* AlB5N6 (#187), external pressure of 0.5 GPa: PBE+D3(BJ) volume per atom 9.7 A^3/atom
* PdPtSi2 (P21/m): LDA formation energy from the elements -0.70 eV per atom
* CuAu-ordered In0.5Ga0.5P (#115), (001) biaxial strain, ε = +1%: GLLB-SC computed direct band gap 1.495 eV [experiment: unstrained In0.5Ga0.5P (alloy, F-43m): band gap = 1.9 eV (295 K)]
* NdMn2Si2 (I4/mmm), -1% uniaxial strain along [001]: PBEsol volume per atom 15.6 A^3/atom [experiment: unstrained NdMn2Si2 (I4/mmm): volume = 16.98 Å³/atom (diffraction)]
* Ni4FeMn3 (#123), (001) biaxial strain, ε = -2%: PBEsol volume per atom 11.5 A^3/atom
* ordered InP0.2As0.4Sb0.4 (#160), (0001) biaxial strain, ε = -1.5%: PBE E_strain 4.248 meV per atom, mean in-plane stress (negative in compression) -1.466 GPa
* NbFeBa2O6 (#123), (001) biaxial strain, ε = +1.5%: PBE strain component in the direction normal to (001) -1.617 %
* BaNa4S2Br2 (#123): PBE volume per atom 32.5 A^3/atom
* GeBi2Ga2Te7 (#156), external pressure of 1.5 GPa: r²SCAN+rVV10 unit cell dimension a 4.150 Å, density 7.269 g/cm^3, average nearest-neighbor distance 2.900 Å, shortest Bi–X distance (X in the first shell) 3.019 Å, maximum first-shell Bi–neighbour separation r_max 3.225 Å, relative volume change -4.251 %
* InAgO3 (#160): CHGNet 0.3.0 (machine-learned potential) (remark: without LO-TO splitting) highest Γ-point phonon frequency 528 cm⁻¹
* GeSnO4 (Cmmm): PBEsol (remark: without LO-TO splitting) highest Γ-point phonon frequency 774 cm⁻¹
* Ta4OsFe2Ir (R-3m), -1.2% uniaxial strain along [0001]: PW91 D(E) averaged from about 0.2 eV below to about 0.2 eV above EF 0.810 states/eV per atom, electron spin polarization in an energy window around EF 25.29 %, maximum site-projected spin moment 1.834 μB
* hexagonal MoTe2, ε_[1-100] = +1.2%, uniaxial: vdW-DF-cx (remark: doubtful) electron band mass 0.49 mₑ
* ordered PtSi0.25Ge0.75 (#6): r²SCAN (remark: doubtful: it includes the strain energy of another functional's geometry) formation energy from the elements -0.52 eV per atom
* WCrO6 (P4/nmm), on the lattice of WMoO6: PBE (remark: doubtful) average nearest-neighbor distance 1.787 Å, ⟨dNN⟩ (Cr site, 5-fold coordination) 1.843 Å
* ordered WS0.5Se1.5 (#156), uniaxially strained by +1.5% along [1-100], zero transverse strain: GFN1-xTB (tight binding) E_strain 2.331 meV per atom, uniaxial tensile stress (negative in compression) 2.661 GPa
* CuInSn2O6 (Pmm2), -1.2% uniaxial strain along [001]: PBEsol magnetic moment 0.02 Bohr magnetons per atom
* wurtzite CuCl, ε_[1-100] = -0.8%, uniaxial: PBE lowest Γ-point phonon frequency excluding acoustic modes (imaginary reported as negative) 35.52 cm⁻¹
* In3NSb2 (#156), fixed In3NAs2 cell: r²SCAN D(E) averaged from about 0.2 eV below to about 0.2 eV above EF 0.169 states/eV per atom
* GeBi4Te7 (#164), external pressure of 3 GPa: HSE06@PBE (remark: doubtful: the step to a band edge, which was taken from another method's bands, may not hold here) computed direct band gap 0.479 eV [experiment: GeBi4Te7 (P-3m1) at ambient pressure: band gap = 0.21 eV (electrical resistivity)]
* orthorhombic ScGdO3, ε_[100] = +3%, uniaxial: MS2 electron band mass 3.28 mₑ
* Ni4GeAs8 (I41/a): PBE volume per atom 17.5 A^3/atom
* LuTaO4 (P-4m2): RPBE (remark: doubtful) electron band mass 0.73 mₑ
* CoNaCs2F6 (#225): PET-OMat-S (machine-learned potential) Voigt–Reuss–Hill shear modulus 16.20 GPa, VRH Young's modulus 42.26 GPa, c11 48.57 GPa, c12 29.69 GPa, c44 23.25 GPa, νH 0.304
* Bi2Ag3SbS6 (#164), external pressure of 6 GPa: RPBE+D3 volume per atom 20.4 A^3/atom
* AgAu (#221): EAM (force field) E − E(CuPt-type) 71.39 meV per atom
* NiCo2C (#121): PBE magnetic moment 0.56 Bohr magnetons per atom
* ordered InTe0.5S0.5 (#69), [100], [010] shear strain component = +3.6%: PBE computed direct band gap 0.272 eV
* ordered Hf0.25Zr0.75O2 (#21), (100) biaxial strain, ε = +1.5%: r²SCAN (remark: doubtful) harmonic average of the effective mass of holes over crystal directions 1.257 mₑ
* AlCuPtRu2 (#107): PBEsol unit cell dimension a 2.928 Å, cell parameter along the c axis 15.43 Å, density 12.25 g/cm^3, average nearest-neighbor distance 2.544 Å
* ordered Hg0.5Zn0.5S0.75Se0.25 (#156): AM05+U computed direct band gap 0.399 eV
* Ti2WHfSi4 (#6), uniaxially strained by +2% along [010], zero transverse strain: PBEsol computed band gap 0.00 eV